Within SevenNet-0 (machine-learned potential), KBiO2 (R-3m) is found to have an atomic volume of 18.0 Å3/atom. Measurements on KBiO2 (C2/c) find a volume of 18.92 Å³/atom (diffraction).
B2 PdAl (Pm-3m) was studied in r²SCAN, where its atomic volume equals 14.2 Å3/atom.
Within PBE+D3(BJ), SiC (P63/mmc) is found to have an atomic volume of 15.8 Å3/atom. Experimentally, SiC (R3m) has a volume of 10.33 Å³/atom (diffraction).
Li2Mn3GaO8 (R-3m) (at 16 GPa) was studied in SevenNet-l3i5 (machine-learned potential), where its atomic volume equals 9.4 Å3/atom.
monoclinic Sb4SeTe5 (Cm) was studied in PET-OMat-S+D3(BJ) (machine-learned potential), where its atomic volume equals 30.5 Å3/atom.
Within GGA-PBEsol, orthorhombic Sr2Ag2SiGe (Pmm2) is found to have an atomic volume of 23.5 Å3/atom.
Within PET-OMat-S (machine-learned potential), cubic V6PtSi (Pm-3) ((001)-plane biaxial strain: -1.5%) is found to have an atomic volume of 13.1 Å3/atom.
Co4InGe (P-6m2) was studied in SevenNet-l3i5 (machine-learned potential), where its atomic volume equals 12.7 Å3/atom.
LaPd2In (P63/mmc) was studied in MS2, where its atomic volume equals 21.6 Å3/atom. When it is measured, the volume is 21.84 Å³/atom (293 K, diffraction).
Within PET-OMAD-S (machine-learned potential), tetragonal TiNbN2 (P4/mmm) (ε_[001] = +1%, uniaxial) is found to have an atomic volume of 10.0 Å3/atom.
Ti3AlSi (Pm-3m) was studied in GGA-PBEsol, where its atomic volume equals 18.8 Å3/atom.
tetragonal Cs2SrZnBr6 (I4/m) was studied in PET-OMat-S+D3(BJ) (machine-learned potential), where its atomic volume equals 34.9 Å3/atom.